Computed values

GeSiO4 (P21) (+1.6% biaxial strain in the (001) plane) was studied in PBEsol, where its lattice constant a equals 5.079 Å, its lattice constant b equals 5.118 Å, its lattice constant c equals 7.030 Å, its density equals 2.993 g/cm³, its mean distance to the nearest neighbour equals 1.665 Å and its shortest distance from Ge to its first shell of neighbours equals 1.741 Å.
Within r2SCAN+rVV10, PbSiGe$_2$ (No. 156) is found to have a density of states at the Fermi level of 0.100 states/eV per atom.
hexagonal diamond Sn (P63/mmc) was studied in MACE-MPA-0 (machine-learned potential), where its bulk modulus equals 39 GPa. Experiment gives Sn (I41/amd) a bulk modulus of 58.2 GPa (cast).
Within PBE, lanthanum aluminate (LaAlO$_3$) (No. 140) is found to have a volume of 11 Å³/atom. Experimentally, LaAlO3 (Pm-3m) has a volume of 11.11 Å³/atom (diffraction).
Within MACE-MPA-0 (machine-learned potential), RuRh (No. 156) is found to have a volume of 14 Å³/atom.
Within PBEsol, B2 YCu is found to have a density of states within about 0.2 eV of the Fermi level of 0.578 states/eV per atom, a mean Fermi velocity of 5.888 10⁵ m/s, a Drude plasma energy (mean over directions) of 5.269 eV and a resistivity times mean free path, ρλ (mean over directions) of 11.03 10⁻¹⁶ Ω m².
Within PBEsol, CdFeO2 (P4/mmm) (on the lattice of CaFeO2) is found to have a mean distance to the nearest neighbour of 2.035 Å and a mean distance from the Cd site to its 8 nearest neighbours of 2.466 Å.
InAlO$_3$ (No. 146) (-1.5% (0001) biaxial strain) was studied in PBEsol, where its strain normal to the (0001) plane equals 0.995 %.